Computed values

Formula & Symmetry & Case & observed & Method & V/N [Å3/atom] \\
\hline
WOCl2 & C2/m & at 6 GPa & - & r2SCAN+rVV10 & 16.9 \\
arsenic triselenide (As2Se3) & C2/m & at a pressure of 1.5 GPa & As2Se3 (C2/m) at ambient pressure: volume 23.13 Å³/atom (diffraction) & HSE06+D3 & 22.7 \\
BaAl2HfO6 & P21/c & at a pressure of 2.5 GPa & - & DFT-r2SCAN & 13.2 \\
HfGe & Immm & - & - & vdW-DF3-opt1 & 18.7 \\
Pd2Cd & P63/mmc & - & - & PET-MAD-S 1.6 (machine-learned potential) & 16.5 \\
Mn2GeCl6 & C2/m & parallel spin alignment & - & DFT (LDA) & 21.6 \\
cubic GeTiO3 & - & - & - & DFT-r2SCAN & 11.5 \\
hexaindium heptasulfide (In6S7) & P21/m & -1.5% (010) biaxial strain & unstrained In6S7 (P21/m): volume 22.86 Å³/atom (diffraction) & PET-OMat-S (machine-learned potential) & 23.6 \\
Bi2InO4F & C2/m & -0.8% (001) biaxial strain & - & PBEsol+D3(BJ) & 13.6 \\
BPH5Br & Cmc21 & - & - & PET-OMAD-S+D3(BJ) (machine-learned potential) & 12.7 \\
Pb3STe2 & P-3m1 & - & - & optB88-vdW & 33.2 \\
Cs2LiCrH6 & P-3m1 & - & - & MACE-MPA-0 (machine-learned potential) & 17.0 \\
C3H9ClSi & P21/m & - & volume 11.72 Å³/atom (157 K, diffraction) & r2SCAN+D3(BJ) & 10.8 \\
YPd2Sb & P63/mmc & - & - & PET-OMat-S (machine-learned potential) & 20.5 \\
BeAg2GeSe4 & C2 & - & - & DFT-r2SCAN & 23.0 \\
CrPt6Cu & Fm-3m & at a pressure of 2 GPa & - & PET-OMat-S (machine-learned potential) & 14.6 \\
FePt & R-3m & - & FePt (P4/mmm): volume 13.70 Å³/atom (diffraction) & SCAN & 13.5 \\
TaRh & Pmma & - & - & DFT-PBEsol & 15.4 \\
Sr2ErPt4Si3 & P-4m2 & - & - & DFT-PBEsol & 19.5 \\
C6H14Cl2N2O2Zn & P-1 & at a pressure of 6 GPa & C6H14Cl2N2O2Zn (P-1) at ambient pressure: volume 11.14 Å³/atom (150 K, diffraction) & PET-OMat-S+D3(BJ) (machine-learned potential) & 8.3 \\
Pt2PbSn & Fdd2 & - & - & DFT-PBEsol & 21.0 \\
CaFeOTe & P21/m & -1% (001) biaxial strain & - & DFT-r2SCAN & 20.2 \\
ordered Cd0.25Mg0.75Se & Pmm2 & - & - & DFT-PBEsol & 26.7 \\
Ba2SrY3Ag3Sn3 & Imm2 & - & - & SevenNet-l3i5 (machine-learned potential) & 29.8 \\